r2SCAN+rVV10 gives Cs4Sn4Ge5 [I4mm] a modulus of rigidity (G) of 3 GPa and a Young's modulus of 9 GPa.

G0W0@r2SCAN predicts that tetragonal SrTiO3 (start: r²SCAN) has a minimum direct G0W0 band gap (r2SCAN starting point) of 3.64 eV and an energy difference between the lowest direct and fundamental quasiparticle gaps (G₀W₀, r²SCAN starting point) of 0.00 eV. Experiment gives it a band gap of 3.26 eV (perovskite, single crystal, 3 K, optical absorption).

r2SCAN+U predicts that Ba2MnO3 [Pnma] has a modulus of rigidity (G) of 34 GPa and a Young's modulus of 90 GPa.

r²SCAN predicts that Zr2OsPd2Cd2 [I4/mmm] has a cell volume per atom of 18.2 Å³/atom.